Computed values

PBEsol on HSE06 bands + spin-orbit coupling predicts that S1 Te1 Zn2 (space group P-4m2) (+2.4% equibiaxial strain in (001)) has an electron mobility averaged over all directions at room temperature of 510.5 cm²/Vs, an average in-plane electron mobility at room temperature (strain plane) of 488.6 cm²/Vs, a μn (300 K, normal to strain plane) of 554.2 cm²/Vs, a directionally averaged hole mobility at room temperature of 136.3 cm²/Vs, a mean mobility of holes parallel to the strained plane at room temperature of 164.8 cm²/Vs and a hole drift mobility perpendicular to the plane of strain (T = 300 K) of 79.43 cm²/Vs.
PBEsol on HSE06 bands + spin-orbit coupling predicts that Al1 Sb1 (space group F-43m) (-1.5% equibiaxial strain in (110)) has an electron mobility averaged over all directions at room temperature of 280.3 cm²/Vs, an average in-plane electron mobility at room temperature (strain plane) of 111.4 cm²/Vs, a μn (300 K, normal to strain plane) of 618.2 cm²/Vs, a directionally averaged hole mobility at room temperature of 987.8 cm²/Vs, a mean mobility of holes parallel to the strained plane at room temperature of 1281 cm²/Vs and a hole drift mobility perpendicular to the plane of strain (T = 300 K) of 401.6 cm²/Vs. As measured, unstrained Al1 Sb1 (F-43m) has an electron mobility of 200 cm²/(V s) (295 K, Hall mobility). As measured, unstrained Al1 Sb1 (cubic, F-43m) has a hole mobility of 400 cm²/(V s).
PBEsol on HSE06 bands + spin-orbit coupling predicts that rock salt BaS (space group Fm-3m) (-1.5% equibiaxial strain in (111)) has an electron mobility averaged over all directions at room temperature of 42.78 cm²/Vs, an average in-plane electron mobility at room temperature (strain plane) of 43.06 cm²/Vs and a μn (300 K, normal to strain plane) of 42.24 cm²/Vs.
PBEsol on HSE06 bands + spin-orbit coupling gives GaAl2BN4 (space group I-42m) an electron mobility averaged over all directions at room temperature of 630.8 cm²/Vs, a μn (⊥ c, T = 300 K) of 746.2 cm²/Vs, a c-axis component of the electron mobility tensor at room temperature of 400.1 cm²/Vs, an average in-plane electron mobility at room temperature (strain plane) of 573.1 cm²/Vs, a μn (300 K, normal to strain plane) of 746.2 cm²/Vs and a directionally averaged hole mobility at room temperature of 51.85 cm²/Vs.